formula  symmetry  case  method  remark  result  experimental value
As3Ga4P  P3m1, #156  neutral As vacancy (site 1 of 6), supercell of 48 atoms  r2SCAN  doubtful: the moment doesn't fit the electron count, so bands are partly filled on this k-mesh  net spin moment of the cell 0.875 μB; largest spin moment on one atom 0.107 μB  -
I6Rb2Ru  Fm-3m, #225  (111) surface plane, 12.7 Å thick  r2SCAN+rVV10  -  largest spin moment on one atom 1.514 μB  -
O9PbTi8  R3m, #160  pair in the middle configuration  r2SCAN  -  lattice constant a 8.914 Å; lattice constant c 16.95 Å; shortest distance between the two Pb atoms 5.147 Å  -
Pb4S3Se  P2_1/m, #11  (001) surface plane, 11.9 Å thick  N12-SX  -  theoretical smallest direct gap 1.939 eV  -
Cu2MgS4Sb  I-42m, #121  neutral Cu vacancy, supercell of 32 atoms  v2-sregTM  -  density of states within about 0.4 eV of the Fermi level 0.314 states/eV per atom  -
HfZrCu2Sn4  P4mm  -  HSE06  -  density of states within about 0.4 eV of the Fermi level 0.344 states/eV per atom  -
Ni2Si2Y3  Immm, #71  (010) surface plane, 10.1 Å thick  HSE06  -  theoretical band gap 0.00 eV  -
MoRh2Ti3  P4/mmm, #123  -  PBEsol  -  bulk modulus 201 GPa  -
europium dicarbide (EuC2)  I4/mmm, #139  (100) surface plane, 7.6 Å thick  PBEsol  -  work function 3.73 eV  -
CuGe2LaNi  P4/nmm, #129  (100) surface plane, 4.2 Å thick  r2SCAN+rVV10  -  work function 3.03 eV  -
Al4CoNiRu2  I4/mmm, #139  -  r2SCAN  -  volume 12.5 Å³/atom  -
GaAl3B2As6  P3m1  -  r2SCAN  -  theoretical widest gap near the Fermi level 0.462 eV; theoretical gap between filled and empty levels 0.462 eV  -
β-AuTi3  -  Na at the Au position, 1-in-8 replacement  PET-OMat-S (machine-learned potential)  -  substitution energy 4.54 eV  -
ScHf2Zr4  R-3m  -  r2SCAN  -  volume 23.3 Å³/atom  -
LaPdRhSi2  I-4m2, #119  (100) surface plane, 8.3 Å thick  HSE06  -  work function 4.02 eV  -
Cd5Se4Te  I-4, #82  (100) surface plane, 9.7 Å thick  LDA  -  ionization energy 5.67 eV  -
MgS8Sr3Y3  R-3m, #166  N at the S position (6-fold site), 1-in-16 replacement  r2SCAN  -  lattice constant a 7.906 Å; lattice constant c 20.28 Å; mean distance from the doped site to its 6 nearest neighbours 2.688 Å; change in volume per atom -2.003 %  -
TiNi3Zn2  P-3m1  (10-10) surface, 7.1 Å film  BEEF-vdW  -  work function 4.21 eV  -
Ga4Sb2SeSn  I-42m, #121  S at the Sb position, 1-in-8 replacement  HSE06  doubtful: it includes the strain energy of another functional's geometry  substitution energy 0.29 eV  -
GeMnTa  P-62m, #189  W at the Ta position, 1-in-9 replacement  r2SCAN  doubtful: it includes the strain energy of another functional's geometry  substitution energy 1.00 eV  -
CdFrP  P4/nmm, #129  (100) surface plane, 11.2 Å thick  PBEsol  -  ionization energy 3.04 eV  -
Cd4MgO5  I4/mmm, #139  (110) surface plane, 4.6 Å thick  r2SCAN+D4  -  ionization energy 4.75 eV  -
2H-CuO2Sc  -  vanadium at the Cu position, V doping level: 12.5%  HSEsol  doubtful  theoretical widest gap near the Fermi level 0.894 eV  undoped CuO2Sc (3-layer polytype, R-3m): optical gap = 3.88 eV (powder, UV-vis absorption spectra)
half-Heusler BiPdYb  -  (110) surface plane, 7.0 Å thick  v2-sregTM  -  density of states within about 0.2 eV of the Fermi level 0.820 states/eV per atom  -